OFR2 run on Cu6Ru6Nb3Ir (P3m1) finished: density of states within about 0.4 eV of the Fermi level = 0.682 states/eV per atom
BLYP run on FeCaGe2O6 (C2/c, #15) finished: density of states within about 0.4 eV of the Fermi level = 0.270 states/eV per atom, spin polarisation near the Fermi level = -97.21 %, largest spin moment on one atom = 3.610 μB; vs lab value: ordered moment 4.4 μB (for Fe, 4 K, neutron powder diffraction)
r2SCAN meta-GGA run on GaCoMo (I4mm, #107), neutral Co vacancy, 27 atoms/cell (remark: doubtful) finished: density of states within about 0.4 eV of the Fermi level = 0.514 states/eV per atom, spin polarisation near the Fermi level = 8.55 %, net spin moment of the cell = 2.179 μB, largest spin moment on one atom = 1.285 μB
DFT (PBEsol) run on Ta2CrS6 (C2/m), neutral S vacancy (next to 2 Cr and 1 Ta), 36-atom cell finished: density of states within about 0.4 eV of the Fermi level = 0.301 states/eV per atom, spin polarisation near the Fermi level = -18.76 %, net spin moment of the cell = 10.6 μB, largest spin moment on one atom = 3.372 μB
DFT (PBEsol) run on Zn3Au4Hf (Cmmm, #65) finished: density of states within about 0.4 eV of the Fermi level = 0.389 states/eV per atom
optPBE-vdW run on In2AgSr (Cmcm, #63) finished: density of states within about 0.4 eV of the Fermi level = 0.407 states/eV per atom
r2SCAN meta-GGA run on Nb2Cu3Al (P63/mmc), Hf substituting for Nb, 1 in 12 finished: density of states within about 0.4 eV of the Fermi level = 0.743 states/eV per atom, spin polarisation near the Fermi level = -38.09 %, largest spin moment on one atom = 0.837 μB
r2SCAN meta-GGA run on Ba3LaAu4 (P4/mmm), Ag substituting for Au (8-fold site), 1 in 16 finished: density of states within about 0.4 eV of the Fermi level = 0.736 states/eV per atom
DFT (PBEsol) run on Y3NiGa3Si2 (P31m), neutral Si-on-Ga antisite, 27-atom cell finished: density of states within about 0.4 eV of the Fermi level = 0.430 states/eV per atom
HISS run on BiIn10Au4 (P-1, #2), neutral Bi-on-Au antisite (site 2 of 2), 30 atoms/cell finished: density of states within about 0.4 eV of the Fermi level = 0.316 states/eV per atom
HSE06 hybrid DFT run on AlZr4C2Sb (P-6m2, #187), neutral Sb vacancy, 32 atoms/cell finished: density of states within about 0.4 eV of the Fermi level = 0.369 states/eV per atom
HSE06 hybrid DFT run on RhHfGe (P31m, #157), Ga substitutional on Ge (next to 3 Hf and 6 Rh), 1 in every 9 substituted finished: density of states within about 0.4 eV of the Fermi level = 0.391 states/eV per atom
DFT-LDA run on 2H-NbSe2 (P63/mmc, #194) finished: density of states within about 0.4 eV of the Fermi level = 0.743 states/eV per atom
HSE06 hybrid DFT run on Hf2Si (I4/mcm), As substituting for Si, 1 in 8 finished: density of states within about 0.4 eV of the Fermi level = 0.290 states/eV per atom
r2SCAN meta-GGA run on Al2NiCoIr2Hf2 (P-4m2, #115), Pt substitutional on Ir (site 1 of 2), 1 in every 8 substituted (remark: doubtful) finished: density of states within about 0.4 eV of the Fermi level = 0.362 states/eV per atom, spin polarisation near the Fermi level = 33.90 %, net spin moment of the cell = 5.377 μB, largest spin moment on one atom = 1.480 μB
DFT-LDA run on FeMnNi2 (P4/mmm, #123) finished: density of states within about 0.4 eV of the Fermi level = 1.428 states/eV per atom, spin polarisation near the Fermi level = 21.55 %, largest spin moment on one atom = 1.798 μB, magnetocrystalline anisotropy (positive for an easy axis) = 0.002 meV/atom, magnetocrystalline anisotropy per volume (positive for an easy axis) = 0.035 MJ/m³, orbital moment of the most magnetic element = 0.022 μB
rev-vdW-DF2 run on Y4CuSeS2 (P2/m), Sc substituting for Y (next to 2 Cu, 3 S and 1 Se), 1 in 16 finished: density of states within about 0.4 eV of the Fermi level = 0.533 states/eV per atom
optB88-vdW run on L12 MnPt3 (Pm-3m), Co substituting for Mn, 1 in 8 (remark: doubtful) finished: density of states within about 0.4 eV of the Fermi level = 0.908 states/eV per atom
HISS run on AuV5 (Cmmm, #65) finished: density of states within about 0.4 eV of the Fermi level = 0.558 states/eV per atom
optB88-vdW run on PtY5Te4 (Fmmm, #69) finished: density of states within about 0.4 eV of the Fermi level = 0.605 states/eV per atom
BEEF-vdW run on Ti2MnTe6 (P-3m1), neutral Mn interstitial, 36-atom cell finished: density of states within about 0.4 eV of the Fermi level = 0.681 states/eV per atom, spin polarisation near the Fermi level = -1.03 %, net spin moment of the cell = 15.54 μB, largest spin moment on one atom = 3.727 μB
r2SCAN meta-GGA run on NiCo5NbTa (P4/mmm, #123) finished: density of states within about 0.4 eV of the Fermi level = 0.777 states/eV per atom
MS-PBEl run on Al8Pt2Rh3Ir3 (Fmm2, #42) finished: density of states within about 0.4 eV of the Fermi level = 0.263 states/eV per atom
DFT (PBEsol) run on Sc10Ge4N3 (I4/mmm, #139), F substitutional on N (site 1 of 2), 1 in every 6 substituted finished: density of states within about 0.4 eV of the Fermi level = 0.683 states/eV per atom